At the r²SCAN level, In3GaAs2Sb2 (Fmm2) shows a G_Hill of 27.42 GPa, a Young's modulus E in the Hill approximation of 69.93 GPa, a maximum zone-centre phonon frequency ω_max of the modelled cell of 221.6 1/cm, a mixing enthalpy with respect to P-4m2 In2AsSb and P-4m2 Ga2AsSb of 7.620 meV atom⁻¹, a polycrystalline Poisson's ratio ν (Hill average) of 0.275 and a HV (empirical estimate) of 4.141 GPa.
At the GGA-PBE level, CsBSe3 (No. 14) shows a cell volume per atom of 30.9 Å³ per atom. In experiments on it, the volume is 28.56 Å³/atom (diffraction).